Crystal & Symmetry & System & experimental value & Theory & Remark & Result \\
\hline
CaRu$_{2}$Sb$_{2}$ & I4/mmm & on the lattice of LaRu2Sb2 & - & HSEsol & without LO-TO splitting & highest phonon wavenumber at q = 0 (without LO–TO splitting) 266 cm-1 \\
Ag2GeS3 & Cmc21 & - & band gap = 2.04 eV (powder, UV-vis diffuse reflectance) & DD-RSH-CAM & - & computed E$_{g}$ 2.00 eV \\
CdSnSe$_{2}$ & P4/mmm & - & - & r²SCAN & without LO-TO splitting & highest phonon wavenumber at q = 0 (without LO–TO splitting) 122 cm-1 \\
MnRhPtGa & F-43m & on the lattice of MnRhPtAl & - & WC & - & N(E) within ~0.2 eV of E$_{F}$ 0.552 states/eV per atom; average v$_{F}$ 4.220 10⁵ m/s; spin polarization near the Fermi level -16.72 %; largest atomic spin magnetic moment 3.686 Bohr magnetons \\
ZrTiNbAu & P4mm & - & - & HSE06 & - & enthalpy of formation -0.23 eV/atom \\
Ti2PdSi2 & Immm & - & - & HSE06 & without LO-TO splitting & highest phonon wavenumber at q = 0 (without LO–TO splitting) 507 cm-1 \\
Ga3Al2N4P & R3m & - & - & HSE12 & - & computed E$_{g}$ 0.00 eV \\
Co$_{4}$Al$_{2}$InGe & Pmmm & - & - & PBEsol+SOC & - & N(E) within ~0.4 eV of E$_{F}$ 0.571 states/eV per atom; largest atomic spin magnetic moment 0.597 Bohr magnetons; maximum on-site orbital magnetic moment (absolute value) 0.036 Bohr magnetons \\